Calculated properties

| formula | space group | system | observed | theory | remark | result |
|---|---|---|---|---|---|---|
| C14 YOs$_{2}$ | - | - | electron–phonon coupling constant = 0.63 (hexagonal Laves C14, MgZn2-type, by McMillan's formula, heat capacity with McMillan inversion) | r²SCAN+SOC | not checked against measurements; the phonons aren't converged; the lattice has imaginary phonons at 295 K in one or more functionals | e-ph coupling constant 1.25; transport e-ph coupling strength in the a direction, λ$_{tr}$,a 1.21; transport EPC constant λ$_{tr}$ (c axis) 1.21; ω$_{ln}$ (log-averaged phonon frequency) 11.1 meV |
| glassy Ta$_{3}$N$_{5}$ | - | reaction Ta-N + H2 → Ta-H + H-N of one molecule with one Ta-N bond, for one 2.01 Å Ta–N linkage taken as typical, its attacked Ta having 6 bonds to N and its outgoing N bridging 4 Ta at 87°, 94° and 152° to the linkage | - | PBE0-D3(BJ) on r²SCAN+rVV10 geometries | barely checked against measurements; a learned potential made the glass; probably about 0.2 eV too low, to judge by coupled cluster on molecules; the search is unsure in glasses with a metal; the attacked bond doesn't fully break | barrier height ΔE‡ relative to the infinitely separated molecule and glass 1.80 eV; barrier height from the molecule's lowest-energy configuration adjacent to the bond 1.58 eV |
| HCl-dosed hydroxylated m-ZrO$_{2}$(001), 7.5 bridging OH/nm² before dosing and 0.9 HCl/nm² adsorbed | - | 1.07 nm² supercell | - | r²SCAN+rVV10 | - | mean Bader charge of added H bonded to 1 O 0.60 e; mean bonded H-O interatomic distance, added H attached to 1 O 0.967 Å |
| ferroelectric orthorhombic hafnium oxide | - | complex of N on the O site and Si on the Hf site, charge +1, at a 3-fold site of O, C1 symmetry, local vibrational mode: the 3rd highest of 3 | - | HSE06 at r²SCAN's lattice | its lab check passed, but had no case like this; may lie within the host's longitudinal optical band | vibrational frequency in the harmonic approximation 839 cm-1 |
| indium gallium oxide (amorphous, 1 In per 5 Ga) | - | Ga atom (bonded to 4 O at 1.83 to 1.94 Å), quenched, defect-free, sample ID 5 | - | HSE06 on r²SCAN geometries | such values missed their lab check; a learned potential made the glass | ⁷¹Ga quadrupolar coupling constant C_Q 20.1 MHz |
| low-density amorphous InGaZnO$_{4}$ (mass density 4.75 g/cm³) containing an H_i defect | - | 168-atom cell, configuration 6 | - | HISS + transition-state theory with r²SCAN prefactors | a learned potential made the glass; the activation energy is too high, to judge by measurements | log₁₀ D$_{eff}$ (cm² s⁻¹) at 100 °C, accounting for trapping in charge state -1, with the Fermi level at the conduction-band minimum -22.9 |
| non-crystalline In$_{2}$O$_{3}$ | - | O atom (bonded to 3 In; 2.79 Å from the defect) at interstitial H (charge +1; as a hydroxyl; nearest metals In at 2.7 Å, In at 2.7 Å, In at 2.7 Å, In at 3.2 Å and In at 3.8 Å) | - | LAK on r²SCAN geometries | such values missed their lab check; a learned potential made the glass; the structure isn't a minimum in HSE06 | NQCC C_Q for ¹⁷O 4.73 MHz |
| Ru (ruthenium) | #194 | Sn randomly substituted for Ru, c = 6.2/100 per lattice site | - | PBEsol | - | typical Sn–Sn nearest-neighbor distance 3.61 Å; typical separation of Sn from its nearest Ru neighbour 2.67 Å; typical Ru–Ru nearest-neighbor distance 2.59 Å |